Calculated properties

With PBEsol+D3(BJ), we obtain for Al4GaN3P2 [No. 5] a ⟨ε_∞⟩ of 7.499 and a mean long-wavelength refractive index of 2.739.
With r²SCAN, we obtain for K3RbTl4S4 [P3m1] a ⟨ε_∞⟩ of 5.083 and a mean long-wavelength refractive index of 2.255.
Calculations on lutetium yttrium bismuth oxide (Lu2YBiO6) [No. 146] with AK13 yield a ⟨ε_∞⟩ of 4.343, a mean long-wavelength refractive index of 2.084 and a refractive index difference n_e − n_o of -0.060.
Calculations on As4Ge2K3Rb [No. 8] with r²SCAN (remark: doubtful) yield a ⟨ε_∞⟩ of 6.034 and a mean long-wavelength refractive index of 2.456.
Calculations on ordered In0.25Ga0.75P [No. 156] ((10-10) biaxial strain, ε_∥ = -3.6%, ε_⊥ = 0) with r²SCAN (remark: doubtful) yield a ⟨ε_∞⟩ of 9.047 and a mean long-wavelength refractive index of 3.008.
With r2SCAN+D3(BJ)-ATM, we obtain for AsBaO6SrY [No. 216] a ⟨ε_∞⟩ of 3.975, a mean long-wavelength refractive index of 1.994 and a refractive index difference n_e − n_o of 0.000.
Calculations on O6Pb3Si [No. 148] with GGA-PBEsol (remark: doubtful) yield a ⟨ε_∞⟩ of 9.142 and a mean long-wavelength refractive index of 3.024.
Experiment gives Mg3N2 (Ia-3) a refractive index of 2.3 (film, at 886 nm, spectroscopic ellipsometry). Calculations on Mg3N2 [R-3c] with r2SCAN+D4 yield a ⟨ε_∞⟩ of 5.369 and a mean long-wavelength refractive index of 2.317.
With r²SCAN, we obtain for hafnium tin oxide (HfSn3O8) [No. 3] a ⟨ε_∞⟩ of 4.216 and a mean long-wavelength refractive index of 2.053.
Calculations on francium thallium chloride (FrTl2Cl3) [No. 139] with GGA-PBEsol yield a ⟨ε_∞⟩ of 3.663, a mean long-wavelength refractive index of 1.914 and a refractive index difference n_e − n_o of 0.023.
Calculations on LiAg2Al3Te6 [P31m] with GGA-PBEsol (remark: doubtful) yield a ⟨ε_∞⟩ of 12.94 and a mean long-wavelength refractive index of 3.597.
Calculations on lithium barium phosphide (LiBaP) [No. 187] with r²SCAN (remark: doubtful) yield a ⟨ε_∞⟩ of 7.676 and a mean long-wavelength refractive index of 2.771.